Simulation summary

Ga3AlSb4 in Pmm2 by DFT (LDA) => theoretical bandgap 0.22 eV
Cu-In compound Cu7In3 in C2, #5, +2% [010] uniaxial strain, lateral dimensions fixed by PET-OMAD-S (machine-learned potential) => energy relative to the unstrained structure 2.421 meV/atom, σ (uniaxial, tension positive) 2.695 GPa
Au-Hg-Sn compound Au6HgSn in R-3m, #166 by WC => theoretical bandgap 0.00 eV
ScInAl2N4 in I-4, -3% biaxial strain in the (001) plane by DFT-PBEsol => V/N 12.2 Å³ per atom
tungsten(IV) telluride, two-dimensional structure, εyy = +3%, other strain components zero, y in-plane and ⊥ shortest lattice vector by PET-OMat-S (machine-learned potential) => energy relative to the unstrained structure 10.96 meV/atom, 2D uniaxial stress σ (positive in tension) 3.101 N/m
cadmium metastannate in Pnma, #62 by DFT (r2SCAN) (remark: doubtful: it includes the strain energy of another functional's geometry) => ΔEf -1.69 eV/atom
Cu-Sc-Zr compound CuScZr2 in Pmm2, #25, at p = 6 GPa by DFT-PBEsol => lattice parameter a 3.259 Å, b 4.903 Å, c lattice constant 4.532 Å, D_calc 6.673 g cm⁻³, average nearest-neighbor distance 2.790 Å, avg. NN distance at the Cu site (12 neighbors) 3.010 Å
rubidium platinum sulfide (RbPt2S3) in R-3m, #166 by DFT-PBEsol => V/N 24.0 Å³ per atom
AlNbO4 in P-4m2 by DFT (r2SCAN) => theoretical bandgap 2.60 eV
manganese cobalt zinc antimonide (Mn3Co6Zn2Sb) in P-3m1, #164 by PET-OMat-S (machine-learned potential) => bulk modulus B 161 GPa
Co3RuGeSi3 in R3, #146, +1.5% biaxial strain parallel to (0001), zero out-of-plane strain by DFT-PBEsol => net magnetic moment μ 0.11 μB per atom
Mg3B2Se6 in Pnnm by MACE-MPA-0 (machine-learned potential) (remark: without LO-TO splitting) => maximum zone-center phonon frequency (no LO-TO splitting) 678 cm⁻¹
sodium nickel titanium oxide (Na2NiTiO4) in P2/m, #10, (100) biaxial strain, ε = +1.5% by DFT-PBE => largest local magnetic moment (spin contribution) 1.554 μ_B, energy relative to the unstrained structure 3.019 meV/atom, average in-plane normal stress (+ tensile, − compressive) 3.286 GPa
ZrSiC2 in P6_3mc, #186, (0001) biaxial strain, ε = -1.2% by DFT-PBEsol => harmonic mean of the directional hole effective masses 0.625 m_e, energy relative to the unstrained structure 4.236 meV/atom, average in-plane normal stress (+ tensile, − compressive) -4.144 GPa
rhombohedral antimony(III) iodide in R-3, #148, (0001) biaxial strain, ε = +3% by PET-MAD-S 1.6+D3(BJ) (machine-learned potential) => energy relative to the unstrained structure 5.878 meV/atom, average in-plane normal stress (+ tensile, − compressive) 0.712 GPa
hafnium tantalum selenide (HfTaSe4), two-dimensional structure by DFT-PBE => workfunction 4.87 eV
platinum zinc oxide (PtZnO2) in P4/nmm, #129, -2.25% biaxial strain parallel to (001), zero out-of-plane strain by rev-vdW-DF2 => energy relative to the unstrained structure 22.32 meV/atom, average in-plane normal stress (+ tensile, − compressive) -13.12 GPa
TaMo2S5Se, two-dimensional structure by DFT-PBE => ΔEf -0.90 eV/atom
Ba2MgCl4I2 in I4/mmm by PET-MAD-S 1.6 (machine-learned potential) => V/N 37.1 Å³ per atom
strontium hafnium ruthenium oxide (Sr2HfRuO6) in I4/m, #87 by DFT (LDA) => net magnetic moment μ 0.20 μB per atom
InNbO4 in Cmmm by HSE06@PBE => theoretical bandgap 4.05 eV
tantalum chromium silicide (Ta2CrSi6) in C222, #21 by DFT-PBEsol => V/N 13.5 Å³ per atom
MnVO3F in Cmcm by DFT (r2SCAN) => largest local magnetic moment (spin contribution) 3.710 μ_B
kappa-gallium sesquioxide in Pna2_1, #33 by DFT (r2SCAN) => V/N 10.2 Å³ per atom [experiment: Ga2O3 (C2/m): volume = 10.44 Å³/atom (273 K, diffraction)]